DFT results

Task: estimate the DD-r²SCANH result for Na$_2$H$_2$S$_3$O$_{10}$F$_2$ (P2$_1$2$_1$2).
Answer: theoretical band gap E$_g$ 11.28 eV

Q: What does r2SCAN give for Ag$_4$Lu$_4$O$_9$ (Cm)?
A: The calculated density is 8.48 g cm⁻³ and the crystal binding energy relative to isolated atoms is 5.48 eV/atom.

Q: What does r2SCAN give for ZrPbO$_4$ (I4$_1$/a)?
A: The E$_{form}$ is -2.31 eV/atom.

Q: What does PBE give for La$_2$LiNTe$_2$ (Ibam)?
A: The calculated density is 5.14 g cm⁻³, the formation energy ΔE$_{cp}$ relative to the most competing phases is 34 meV/atom and the crystal binding energy relative to isolated atoms is 4.82 eV/atom.

Task: estimate the PBE result for Mg$_3$Y$_5$ (P4/mmm).
Answer: bulk elastic modulus 40 GPa

Task: estimate the r²SCAN+rVV10 result for ScCaKS$_3$ (P2$_1$/m).
Answer: calculated density 2.65 g cm⁻³ and crystal binding energy relative to isolated atoms 4.92 eV/atom

Q: What does r²SCAN+U+V give for mikasaite (ferric sulphate) (element: Fe)?
A: The average linear-response Hubbard U (r2SCAN) is 6.34 eV and the mean linear-response V (metal–ligand, r2SCAN) is 1.54 eV.

Task: estimate the r²SCAN+rVV10 result for RbSrAs (Pnma).
Answer: theoretical band gap E$_g$ 1.66 eV

Task: estimate the r2SCAN result for IrRhMn (P4/mmm).
Answer: E$_{form}$ -0.30 eV/atom

Q: What does r2SCAN give for a (001)-oriented AlCu$_3$ surface (I4/mmm)?
A: The E$_{surf}$ is 1.78 J m⁻².

Task: estimate the r²SCAN+U result for CrRbF$_3$ (P$\bar{6}$2m).
Answer: E$_{form}$ -2.79 eV/atom

Task: estimate the r2SCAN result for In$_3$S$_4$ (Fd$\bar{3}$m) (no spin).
Answer: volume 24.1 Å3/atom
In experiments on In3S4 (Fd-3m), the volume is 22.02 Å³/atom (diffraction).